First-principles data

formula & space group & case & theory & result & observed \\
\hline
2H-MoS2 & P63/mmc & under +0.75% of biaxial strain in the (0001) plane & PBE+D3(BJ) & lattice constant a 3.173 Å; lattice constant c 12.04 Å & unstrained MoS2 (hexagonal MoS2 type, P63/mmc): a = 3.16, c = 12.295 Å \\
TaS$_2$ (tantalum disulfide) & R-3m & $\mathrm{N_{S}}$ center (site 2 of 2), site fraction 1/16 & PBE+D3(BJ) & lattice constant a 3.320 Å; lattice constant c 35.23 Å; mean distance from the doped site to its 3 nearest neighbours 2.020 Å; change in volume per atom -0.403 % & - \\
MnCrO$_4$ & P2$_1$/m & - & DFT (PBEsol) & lattice constant a 4.626 Å; lattice constant b 2.871 Å; lattice constant c 9.119 Å; β of the conventional cell 91.42 ° & - \\
ordered Mg$_{0.5}$Zn$_{0.5}$O & Pm & - & r2SCAN meta-GGA & lattice constant a 4.538 Å; lattice constant b 3.232 Å; lattice constant c 9.674 Å & - \\
Cd2Zn5STe6 & R3m & Ga substituting for Zn (site 2 of 5), 6.67% Ga & DFT (PBE) & lattice constant a 4.402 Å; lattice constant c 75.50 Å; mean distance from the doped site to its 4 nearest neighbours 2.791 Å; change in volume per atom 0.761 % & - \\
BiSbSeTe$_2$ & P1 & - & PBE+D3(BJ) & lattice constant a 4.251 Å; lattice constant b 7.336 Å; lattice constant c 10.17 Å & - \\
TiAu2 & I4/mmm & Zr substituting for Ti, under -0.8% of biaxial strain in the (001) plane, 20% Zr & DFT (PBEsol) & lattice constant a 3.386 Å; lattice constant c 8.638 Å; mean distance from the doped site to its 10 nearest neighbours 2.838 Å; change in volume per atom 1.452 % & - \\
Zr3WTiC5 & R3m & Hf substituting for Zr (site 3 of 3), 16.7% Hf & r2SCAN meta-GGA & lattice constant a 3.218 Å; lattice constant c 39.46 Å; mean distance from the doped site to its 6 nearest neighbours 2.296 Å; change in volume per atom -0.448 % & - \\
K$_2$B$_2$ZrO$_6$ & R-3m & - & DFT (PBE) & lattice constant a 5.340 Å; lattice constant c 17.94 Å; density 3.228 g/cm³; mean distance to the nearest neighbour 1.717 Å; mean distance from B to its 3 nearest neighbours 1.388 Å & a = 5.283, c = 17.518 Å (diffraction) \\
Co$_2$YB$_2$ & I4/mmm & $\mathrm{Pd_{Co}}$ center, site fraction 1/10 & DFT (PBEsol) & lattice constant a 3.532 Å; lattice constant c 9.323 Å; mean distance from the doped site to its 4 nearest neighbours 2.124 Å; change in volume per atom 1.839 % & - \\
scheelite hafnium germanate & - & - & DFT (PBEsol) & lattice constant a 4.867 Å; lattice constant c 10.48 Å & a = 4.85, c = 10.5 Å (scheelite) \\
ordered In$_{0.75}$Al$_{0.25}$N & Pm & $\mathrm{Zn_{Al}}$ center, site fraction 1/4 & r2SCAN meta-GGA & lattice constant a 5.574 Å; lattice constant b 3.434 Å; lattice constant c 5.972 Å; mean distance from the doped site to its 4 nearest neighbours 2.086 Å; change in volume per atom 0.949 % & - \\
In$_7$As$_2$Sb$_5$ & R3m & - & DFT (PBE) & lattice constant a 4.606 Å; lattice constant c 78.93 Å & - \\
ordered InP$_{0.8}$As$_{0.2}$ & Imm2 & - & DFT (PBE) & lattice constant a 4.247 Å; lattice constant b 21.23 Å; lattice constant c 5.999 Å; density 4.745 g/cm³; mean distance to the nearest neighbour 2.589 Å; shortest distance between two atoms 2.579 Å & - \\
AlInPt & I-4m2 & biaxially strained by +3.6% in the (001) plane & DFT (PBEsol) & lattice constant a 4.510 Å; lattice constant c 5.909 Å & - \\
ordered InAs$_{0.4}$Sb$_{0.6}$ & Cm & - & r2SCAN meta-GGA & lattice constant a 7.822 Å; lattice constant b 4.516 Å; lattice constant c 18.60 Å & - \\